Simulation summary

Formula & Space group & Case & Method & Remark & Result & lab value \\
\hline
TiO2 & P42/nmc & at 4 GPa & PBE & doubtful & harmonic mean of the directional hole effective masses 1.159 m0 & TiO2 (anatase, I41/amd) at ambient pressure: hole mass = 0.8 m_e (298 K) \\
SnHfSi2O8 & Pm & - & TPSS & - & conduction-band effective mass 0.48 m0 & - \\
PbZrO3 & P4mm & -2.25% biaxial strain in the (001) plane & PET-MAD-S 1.6 (machine-learned potential) & - & ΔE vs. the undeformed cell 10.41 meV per atom; ⟨σ$_{∥}$⟩ (tension positive) -4.860 GPa & - \\
YAl$_{2}$N$_{3}$ & Cmcm & - & MACE-MPA-0 (machine-learned potential) & - & lowest optical-branch frequency at the BZ center (negative for an imaginary mode) -328.0 cm^-1 & - \\
MgGeO2 & P4mm & - & rev-vdW-DF2 & - & conduction-band effective mass 0.57 m0 & - \\
15R-silicon carbide & R3m & - & r2SCAN & - & volume 10.6 Å³ per atom & SiC (P3m1): volume = 10.34 Å³/atom (diffraction) \\
ScBiO$_{2}$Te & I4mm & -3% biaxial strain in the (110) plane & PBE & - & ΔE vs. the undeformed cell 17.48 meV per atom; ⟨σ$_{∥}$⟩ (tension positive) -5.250 GPa & - \\
alpha-nickel(II) sulfide & - & -1.2% biaxial strain in the (0001) plane & PBEsol & - & lowest optical-branch frequency at the BZ center (negative for an imaginary mode) 112.2 cm^-1 & - \\
tetragonal platinum(II) sulfide & - & +3.6% shear strain between [110] and [001] & GFN1-xTB (tight binding) & doubtful: it relaxed to a cell whose proportions differ from the given one's by over 8%; without LO-TO splitting & highest optical phonon frequency at Γ 371 cm^-1 & - \\
CoNi$_{2}$Si$_{6}$ & I4/mmm & -1% biaxial strain in the (110) plane & GFN1-xTB (tight binding) & doubtful: it relaxed to a cell whose proportions differ from the given one's by over 8% & volume 14.5 Å³ per atom & - \\
zinc-blende CdS & F-43m & - & PET-OMat-S (machine-learned potential) & - & largest normal-mode wavenumber at the simulation cell's Brillouin-zone center 273.8 cm^-1 & - \\
ordered Cs$_{0.5}$Na$_{0.5}$F & R-3m & +1.5% biaxial strain in the (0001) plane, other dimensions held & PBE & doubtful & harmonic mean of the directional hole effective masses 2.362 m0 & - \\
In$_{2}$GaP$_{3}$ & Cm & -1% biaxial strain in the (001) plane & PET-OMAD-S (machine-learned potential) & - & volume 23.2 Å³ per atom & - \\
MgAl$_{3}$B$_{8}$ & Pmmm & +3.6% biaxial strain in the (001) plane & PBEsol & - & lowest optical-branch frequency at the BZ center (negative for an imaginary mode) 181.1 cm^-1 & - \\
Cu$_{3}$Sn & Pmmn & at 9 GPa & LDA & - & volume 12.8 Å³ per atom & Cu3Sn (Pmmn) at ambient pressure: volume = 14.05 Å³/atom (diffraction) \\
WSeTe & Pnma & - & PET-OMAD-S (machine-learned potential) & doubtful: it includes the strain energy of another functional's geometry & ΔH$_{f}$ -0.31 eV/atom & - \\
Ti$_{2}$N$_{2}$O & Cmc2$_{1}$ & -3% uniaxial strain along [100] & HSEsol & - & calculated band-gap energy 3.10 eV & - \\
NbW$_{2}$Mo$_{3}$C$_{6}$ & P3m1 & +3% uniaxial strain along [11-20] & PBE & - & volume 10.8 Å³ per atom & - \\
C15 LaNi$_{2}$ & - & +1% biaxial strain in the (111) plane & LDA & - & N(E) within ~0.2 eV of E$_{F}$ 0.574 states/eV per atom & - \\
gray antimony (Sb) & - & - & TPSS & doubtful: the k-mesh, or the interpolation on it, may be too coarse & N(E) within ~0.4 eV of E$_{F}$ 0.188 states/eV per atom & - \\
DyMn$_{4}$P$_{2}$ & P4$_{2}$/mnm & - & PBE & - & volume 13.0 Å³ per atom & - \\
NbMoN$_{2}$ & P-3m1 & - & MACE-MPA-0 (machine-learned potential) & - & second-order elastic constant C$_{44}$ 151.2 GPa; ν$_{H}$ 0.301; v$_{L}$ (polycrystal) 8.482 km s⁻¹; v$_{t}$ (polycrystal) 4.526 km s⁻¹; Debye temperature from elastic wave velocities 688.3 K & - \\
zirconium nitride & P6$_{3}$/mmc & -1.5% uniaxial strain along [11-20] & AM05 & - & N(E) within ~0.2 eV of E$_{F}$ 0.263 states/eV per atom & - \\
indium(I) iodide & F-43m & - & PET-OMAD-S (machine-learned potential) & - & volume 55.7 Å³ per atom & InI (Cmcm): volume = 37.20 Å³/atom (diffraction) \\
Eu$_{3}$Ti$_{2}$O$_{7}$ & I4/mmm & - & PBE+U & - & largest on-site spin moment 6.700 μ_B & - \\
ordered BiSbSe$_{0.5}$TeS$_{1.5}$ & - & 2D sheet & PBE0@PBE & - & calculated band-gap energy 1.38 eV & - \\
Mn$_{3}$Ni & Pm-3m & - & PET-OMat-S (machine-learned potential) & not the ground state & G$_{VRH}$ 90.61 GPa; Young's modulus E in the Hill approximation 228.6 GPa; second-order elastic constant C$_{11}$ 220.6 GPa; second-order elastic constant C$_{12}$ 129.3 GPa; second-order elastic constant C$_{44}$ 142.9 GPa & - \\
GeSiN$_{2}$O & P2$_{1}$ & +2.25% biaxial strain in the (100) plane, other dimensions held & PBEsol & - & harmonic mean of the directional hole effective masses 4.410 m0 & - \\
copper iodide & - & 2D sheet & RPBE & - & calculated minimum vertical band gap 2.293 eV & - \\
WSSe & P-3m1 & +1.5% biaxial strain in the (0001) plane & HSE06@PBE & - & calculated minimum vertical band gap 2.011 eV & WSSe (alloy, P63/mmc): optical gap = 1.77 eV (1 layer, micro-photoluminescence peak) \\
Ba2ZrHfO6 & P4/mmm & - & SevenNet-l3i5+D3(BJ) (machine-learned potential) & without LO-TO splitting & highest optical phonon frequency at Γ 714 cm^-1 & - \\
Fe2Ni2O & Cmmm & - & PBEsol & - & maximum first-shell Ni–neighbour separation r$_{max}$ 1.913 Å & - \\